At the DFT (PBE) level, C1 Ga2 S1 in R3m (-2% uniaxial strain along [0001]) shows an electron band mass of 0.32 m0. According to DFT (PBE), wurtzite CdO in P63mc (remark: without LO-TO splitting) has a top zone-centre optical mode of 420 cm^-1. As measured, CdO (rocksalt, Fm-3m) has a highest zone-centre phonon of 262 cm⁻¹ (infrared measurements). At the DFT (PBE) level, Co1 Ge2 Si2 Zr1 in R3m (on the lattice of TiCoGe2Si2) shows an average nearest-neighbour interatomic distance of 2.358 Å and a mean bond length between the Zr site and its 8 nearest neighbours of 2.772 Å. According to PW91, CuAu-ordered InGaP2 in P-4m2 has a calculated band gap of 1.08 eV. When InGaP2 (phase not stated) is measured, the band gap is 1.8 eV. At the PET-OMat-S (machine-learned potential) level, C1 N2 Nb1 W2 in P3m1 shows a lowest Γ-point phonon frequency excluding acoustic modes (imaginary reported as negative) of 103.4 cm^-1. According to DFT (PBE), Ge4 N8 Si1 Sn1 in C2/m (+1.2% biaxial strain in the (010) plane) has an atomic volume of 10.7 Å³ per atom. At the DFT (PBEsol) level, AgCuAl in Imm2 (at 1.5 GPa) shows a mean density of states in a window of roughly ±0.2 eV centred on EF of 0.221 states/eV per atom and an avg. Fermi velocity vF of 11.04 10⁵ m/s. At the Tersoff (force field) level, wurtzite BeO in P63mc (+2.4% biaxial strain in the (10-10) plane, other dimensions held) shows a lowest Γ-point phonon frequency excluding acoustic modes (imaginary reported as negative) of 394.9 cm^-1. According to rev-vdW-DF2, Br1 Mn2 P1 in R3m (at 6 GPa) has a magnetic moment per atom of 0.47 μB/atom. According to PET-MAD-S 1.6 (machine-learned potential), O6 Si2 Ti1 in C2 (-0.75% biaxial strain in the (001) plane) has an atomic volume of 14.2 Å³ per atom. According to PET-MAD-S 1.6 (machine-learned potential), Ge2Sb2Te5 in Cm has an E_f of -0.05 eV atom⁻¹. As measured, Ge2Sb2Te5 (layered tetradymite-like, P-3m1) has a formation enthalpy of -96.16 kJ/mol (298 K, silver-saturated, extrapolated from 455-505 K, EMF of galvanic cells). At the SevenNet-l3i5 (machine-learned potential) level, Al2 Y3 in P4_2/mnm shows an atomic volume of 26.0 Å³ per atom.